First-principles data

| Crystal | Space group | System | Theory | Result | experiment |
|---|---|---|---|---|---|
| CuAl$_2$AsSe$_2$ | I$\bar{4}$m2 | keeping the CuAl$_2$PSe$_2$ lattice | r2SCAN meta-GGA | calculated band gap 1.27 eV | - |
| SrPtBr6 | R-3 | - | HSE06 hybrid DFT | calculated minimum direct band gap 2.574 eV; polycrystalline shear modulus in the Voigt-Reuss-Hill approximation 8.88 GPa; Hill-averaged Young's modulus 23.21 GPa; elastic modulus C$_{11}$ 30.40 GPa; elastic modulus C$_{12}$ 10.74 GPa; elastic modulus C$_{13}$ 15.40 GPa | - |
| VMoF$_6$ | I4/mmm | - | r2SCAN meta-GGA | N(E) within ~0.4 eV of E$_F$ 1.004 states/eV per atom; spin polarization near E$_F$ -5.46 %; maximum site-projected spin moment 0.396 Bohr magnetons | - |
| orthorhombic BaCu$_2$Se$_2$ | - | +2.4% (001) biaxial strain | HSE06 hybrid DFT | calculated band gap 1.71 eV | unstrained BaCu2Se2 (Pnma): band gap 1.63 eV (diffuse reflectance) |
| Sn$_3$Ge$_2$Si$_7$ | P3m1 | -2% (11$\bar{2}$0) biaxial strain | GGA-PBEsol | strain energy E$_s$ 8.729 meV atom⁻¹; average in-plane stress (σ$_{xx}$ + σ$_{yy}$)/2 (tensile > 0) -2.970 GPa | - |
| Ta$_5$VCo$_{10}$ | Immm | under biaxial strain of +3% in the (001) plane, other dimensions fixed | HSE06 hybrid DFT | N(E) within ~0.4 eV of E$_F$ 0.426 states/eV per atom; spin polarization near E$_F$ 29.69 %; maximum site-projected spin moment 1.905 Bohr magnetons | - |
| chalcopyrite CuBSe$_2$ | - | under biaxial strain of -4.5% in the (001) plane, other dimensions fixed | HSE06 hybrid DFT | mean NN distance 2.097 angstrom; smallest first-neighbour distance of selenium 2.026 angstrom; longest Se bond length in the first coordination shell 2.026 angstrom | - |
| B$_5$P$_2$AsSb$_2$ | P1 | P1 chemical order, 56% hetero-pairs | HSE06 hybrid DFT | ΔE vs. C2 order 6.983 meV atom⁻¹ | - |
| CaSnO3 | R-3 | +2.25% shear strain between [0001] and [1-100] | GGA-PBEsol | strain energy E$_s$ 1.199 meV atom⁻¹; shear component of the stress tensor 1.255 GPa | - |
| InGa2AlP4 | P-42m | - | HSE06 hybrid DFT | θ$_D$^el 420.9 K | - |
| Cl | Cmce | - | DFT-LDA | CBM effective mass 1.92 m0 | - |
| CSe$_2$ | P4$_2$/mnm | under an applied pressure of 4 GPa | HSE06+D3 | CBM effective mass 0.57 m0 | - |